Ta6W5Al in C2/m, monoclinic, Va(Ta)^{0} defect (next to 1 Al, 6 Ta and 7 W), 24-atom cell, μi = μi(pure element) by rMS-RPBEl (remark: doubtful: it includes the strain energy of another functional's geometry) -> formation energy 4.82 eV
Ga2AlSb3 in P6_3mc, hexagonal, (10-10)-oriented surface, slab thickness = 7.5 Å by HSE06 -> calculated band gap 1.20 eV
tin telluride in Pnma, orthorhombic by rVV10 -> calculated smallest direct gap 0.494 eV; vs measured: SnTe (rock salt, Fm-3m): band gap = 0.18 eV
TiNbSb in I4mm, tetragonal by PET-MAD-S 1.6 (machine-learned potential) -> volume 18.5 Å³ per atom